Computed values

Q: What does DFT-r2SCAN give for Os2Zr2Ba3O12 (space group P63/mmc, hexagonal)?
A: The largest atomic moment is 1.00 μB, the magnetisation is 0.00 T and the lead of parallel spins over the best other order is -73 meV per magnetic atom.

Q: What does DFT-r2SCAN give for Co3WB2 (space group R-3m, rhombohedral)?
A: The density is 11.33 g/cm³, the energy above competing phases is 107 meV/atom, the cohesive energy is 5.93 eV/atom and the states at Fermi level is 0.44 per eV per atom.

Task: estimate the rev-vdW-DF2 result for CuSn2P2 (space group R-3m).
Answer: formation energy 0.04 eV per atom

Task: estimate the DFT-r2SCAN result for TaTiO4 (space group I-4m2, tetragonal).
Answer: formation energy -3.10 eV per atom

Task: estimate the r2SCAN+rVV10 result for vacancy-ordered double perovskite PdK2Cl6 (space group Fm-3m, cubic).
Answer: volume 24.7 Å³ per atom
Measurements on it find a volume of 24.86 Å³/atom (diffraction).

Task: estimate the DFT-HSE06 result for Ta2PbO6 (space group P-31m, trigonal).
Answer: net magnetic moment 0.00 μB per atom

Q: What does r2SCAN+rVV10 give for IF5 (space group I4, tetragonal)?
A: The formation energy is -1.72 eV per atom.

Q: What does DFT-r2SCAN give for ZnMg2N2 (space group I4/mmm, tetragonal)?
A: The volume is 11.9 Å³ per atom.

Task: estimate the r2SCAN+rVV10 with independent particles and G0W0's gap result for AlAgP2Se6 (space group P-31c, trigonal) (gap: G0W0, wavelength: 475, thickness: 500).
Answer: spread of the onset of absorption between polarisations 0.03 eV, absorption coefficient at 475 nm 0.23 per μm, limiting solar efficiency of a film 500 nm thick 6.9 % and electronic permittivity by independent particles 7.64

Task: estimate the DFT-r2SCAN result for ZnTi3C (space group Pm-3m, cubic).
Answer: density 5.14 g/cm³, cohesive energy 5.19 eV/atom and states at Fermi level 0.59 per eV per atom

Q: What does r2SCAN+U give for CoMoO5P (space group C2/c, monoclinic)?
A: The largest altermagnetic splitting is 0.57 eV, the mean altermagnetic splitting is 0.141 eV and the lead of the best altermagnetic order over the best other is 12.9 meV per magnetic atom.

Task: estimate the DFT-PBE result for Hf2Na5F13 (space group C2/m, monoclinic).
Answer: volume 13.9 Å³ per atom
Experiment gives Hf2Na5F13 (C2/m) a volume of 13.40 Å³/atom (293 K, diffraction).

Task: estimate the r2SCAN+U result for CrO5S (space group Cm, monoclinic).
Answer: net magnetic moment 0.00 μB per atom

Task: estimate the DFT-r2SCAN result for SnVRh2 (space group I4/mmm, tetragonal).
Answer: largest atomic moment 1.80 μB, magnetisation 0.00 T, size of the spin polarisation at Fermi level 0.0 % and lead of parallel spins over the best other order -7 meV per magnetic atom

Task: estimate the r2SCAN+U result for Co2LiGeO5 (space group P-1, triclinic).
Answer: volume 9.7 Å³ per atom

Task: estimate the r2SCAN+U fit to orders, Monte Carlo result for Fe2O3 (space group C2/c, monoclinic) (transition: Curie).
Answer: Curie temperature by the fit to orders 832 K
As measured, Fe2O3 (γ, inverse spinel, Fd-3m) has a Curie temperature of 675 °C (powder).

Task: estimate the DFT-PBE result for KLaF4 (space group P3) (no spin).
Answer: volume 16.1 Å³ per atom

Q: What does DFT-r2SCAN give for orthorhombic ZnGeN2 (space group Pna21, orthorhombic)?
A: The calculated band gap is 2.24 eV.
In the lab, it shows a band gap of 3.4 eV (photoluminescence).

Q: What does r2SCAN+U give for WCr2GaO8 (space group Imm2, orthorhombic)?
A: The calculated band gap is 0.38 eV.

Q: What does DFT-r2SCAN give for Co2AsO6 (space group C2/m, monoclinic)?
A: The net magnetic moment is 0.11 μB per atom.

Q: What does DD-r2SCANH with spin-orbit coupling give for YLuO3 (space group Cm, monoclinic)?
A: The excess of the least direct gap over the band gap by DD-r2SCANH is 0.18 eV.

Q: What does DFT-r2SCAN give for ordered NiSb0.5P1.5 (space group Pc, monoclinic)?
A: The volume is 17.0 Å³ per atom.

Q: What does DFT-PBE give for FeMn2SbO6 (space group R3, rhombohedral)?
A: The formation energy is -1.36 eV per atom.

Task: estimate the r2SCAN+rVV10 result for Tl2Mg3Se4 (space group Ibam).
Answer: net magnetic moment 0.00 μB per atom

Task: estimate the DFT-r2SCAN result for CuMoSe2 (space group Cm).
Answer: density 7.07 g/cm³, energy above competing phases 202 meV/atom and cohesive energy 4.00 eV/atom

Task: estimate the DFT-r2SCAN result for Fe4BaCsAs4 (space group Cmmm, orthorhombic).
Answer: volume 22.6 Å³ per atom

Q: What does r2SCAN+U give for LiCoS2O8 (space group P-4, tetragonal)?
A: The density is 2.45 g/cm³ and the energy above competing phases is 64 meV/atom.

Task: estimate the r2SCAN+rVV10 result for CrS (space group Fm-3m).
Answer: net magnetic moment 0.00 μB per atom

Task: estimate the DFT-r2SCAN result for Ba2AcTaO6 (space group C2/m).
Answer: density 7.71 g/cm³ and cohesive energy 6.59 eV/atom

Q: What does r2SCAN+U give for NiMgO3 (space group C2/m, monoclinic)?
A: The calculated band gap is 1.27 eV.

Task: estimate the r2SCAN+rVV10 result for Sn2C8P2O7 (space group P1, triclinic).
Answer: density 3.06 g/cm³, energy above competing phases 39 meV/atom, cohesive energy 6.21 eV/atom and states at Fermi level 0.01 per eV per atom

Task: estimate the r2SCAN+U result for CrCu2F9 (space group P-3c1, trigonal).
Answer: net magnetic moment 0.00 μB per atom